{"compound": "monoclinic Fe₃Al₈", "space_group": "C2/c, monoclinic", "method": "r²SCAN", "bulk modulus [GPa]": 114}
{"compound": "Be7C2N2", "space_group": "R3m", "method": "r²SCAN", "bulk modulus [GPa]": 203}
{"compound": "orthorhombic KSrNbMoO₆", "space_group": "Fddd, orthorhombic", "method": "r²SCAN", "bulk modulus [GPa]": 189}
{"compound": "V3AlN", "space_group": "Cmcm", "method": "r²SCAN", "bulk modulus [GPa]": 173}
{"compound": "FeAs2O4", "space_group": "P42/mbc", "method": "r2SCAN+U+rVV10", "bulk modulus [GPa]": 66}
{"compound": "monoclinic Y₂NiFeO₆", "space_group": "P2₁/c, monoclinic", "method": "r2SCAN+U", "bulk modulus [GPa]": 184}
{"compound": "monoclinic Na₃Pd₂AuSe₄", "space_group": "Cm, monoclinic", "method": "r²SCAN", "bulk modulus [GPa]": 28}
{"compound": "tetragonal MgZnGe₂As₄", "space_group": "I4̄, tetragonal", "method": "r2SCAN+rVV10", "bulk modulus [GPa]": 66}
{"compound": "orthorhombic CsSrI₃ (cesium strontium iodide)", "space_group": "Cmcm, orthorhombic", "method": "r²SCAN", "bulk modulus [GPa]": 13}
{"compound": "BaTi3N4", "space_group": "P4/nmm", "method": "r²SCAN", "bulk modulus [GPa]": 143}
{"compound": "Sc3FeRu4", "space_group": "P4/mmm", "method": "r²SCAN", "bulk modulus [GPa]": 164}
{"compound": "tetragonal MoS₂ (moly disulfide)", "space_group": "I4̄2d, tetragonal", "method": "r2SCAN+D4", "bulk modulus [GPa]": 18, "experiment": "MoS2 (P63/mmc): bulk modulus 53.4 GPa (powder, energy-dispersive synchrotron XRD in a diamond anvil cell)"}